Simulation summary

In2Ga5PSb6 (#160) was studied in AK13, where its calculated bandgap energy equals 0.00 eV.
tungsten diarsenide (#36) (-1% [001] uniaxial strain) was studied in LDA, where its calculated bandgap energy equals 0.00 eV.
Within HSE06, BaCu3O4 (#65) (-2.25% [100] uniaxial strain) (remark: doubtful: the result may owe much to the strain of another method's geometry) is found to have a calculated bandgap energy of 2.29 eV.
MgAl2Te4 (#40) (using the MgGa2Te4 cell parameters) was studied in HSE06, where its calculated bandgap energy equals 1.76 eV.
Ta2WVTe8 (#156) (ε_biax = -0.8% in the (0001) plane) was studied in PBEsol+DMFT, where its calculated bandgap energy equals 0.00 eV.
LiTiPtGa (#216) (using the LiZrPtGa cell parameters) was studied in HSE12s, where its calculated bandgap energy equals 1.25 eV.
In2GaS (#63) (-3% equibiaxial strain in (010), other strain components zero) was studied in r2SCAN, where its calculated bandgap energy equals 0.00 eV.
In6P3BiSb2 (#156) was studied in WC, where its calculated bandgap energy equals 0.00 eV.
V2Pt6B (Fm-3m) was studied in WC, where its calculated bandgap energy equals 0.00 eV.
Cu2MnCl4 (#82) was studied in r2SCAN (remark: doubtful: two programs disagree under PBEsol), where its calculated bandgap energy equals 1.81 eV.
MgPd2Zn (#221) was studied in PBEsol, where its calculated bandgap energy equals 0.00 eV.
C18H24N2O4 (#2) (at p = 2 GPa) was studied in r2SCAN+D3(BJ), where its calculated bandgap energy equals 1.06 eV.
X2-yttrium monosilicate was studied in r2SCANh, where its calculated bandgap energy equals 6.27 eV. Experiment gives it an optical gap of 6.69 eV (8 K).
Sc2Cr2CSi2 (#12) (at p = 16 GPa) was studied in r2SCAN, where its calculated bandgap energy equals 0.00 eV.
InAl4As4Sb (#119) (ε_biax = +1.6% in the (001) plane) was studied in PBEsol, where its calculated bandgap energy equals 0.81 eV.
BaGe3Te4 (Pm) (-0.75% biaxial strain in the (100) plane) was studied in HSE06, where its calculated bandgap energy equals 0.82 eV.
Within LDA, Ca3SiO (Imma) (+1% uniaxial strain along [010], other dimensions held) is found to have a calculated bandgap energy of 0.00 eV. Experimentally, unstrained Ca3SiO (Imma) has a band gap of 0.87 eV (powder, diffuse reflectance).
Within HSE06, Co3Si (P63/mmc) (-3% uniaxial strain along [1-100]) is found to have a calculated bandgap energy of 0.00 eV. When unstrained Co3Si (phase not stated) is measured, the band gap is 0 eV (metallic, no gap).
Sr2AsI (#166) was studied in HSE06, where its calculated bandgap energy equals 2.21 eV.
Within HSE06+D3(BJ), C26H18Se2 (#2) is found to have a calculated bandgap energy of 2.66 eV.
Mn3Fe2IrSi6 (C2/m) was studied in r2SCAN, where its calculated bandgap energy equals 0.00 eV.
Within HISS, BaPt2Ge (#194) is found to have a calculated bandgap energy of 0.00 eV.
C24H16S2 (#14) (at p = 2 GPa) was studied in HSE06+D3, where its calculated bandgap energy equals 2.32 eV.
Within B3PW91, Sr2GeO2Te2 (#12) (at p = 3 GPa) is found to have a calculated bandgap energy of 1.80 eV.
NbIr2Al5 (#139) was studied in SCAN+rVV10, where its calculated bandgap energy equals 0.00 eV.
Within evGW0@r2SCAN, B4P3As (#156) (+2.4% shear deformation between [11-20] and [1-100]) is found to have a calculated bandgap energy of 1.38 eV.
Within HISS, C12H16Cl4N2O6Pt (#2) (at p = 2 GPa) is found to have a calculated bandgap energy of 3.11 eV.
Al5NPAs3 (#44) was studied in LDA, where its calculated bandgap energy equals 0.98 eV.
LiLu2NbO6 (P21/c) (+0.8% biaxial strain in the (010) plane) was studied in EV93, where its calculated bandgap energy equals 3.77 eV.
InScN2 (#164) (using the GaScN2 cell parameters) was studied in r2SCANh, where its calculated bandgap energy equals 2.74 eV.
Within HSE06, Sr2PdCd (#123) is found to have a calculated bandgap energy of 0.00 eV.
Within HSE06, Sr2NiSeO6 (#87) (using the Sr2NiTeO6 cell parameters) is found to have a calculated bandgap energy of 2.19 eV.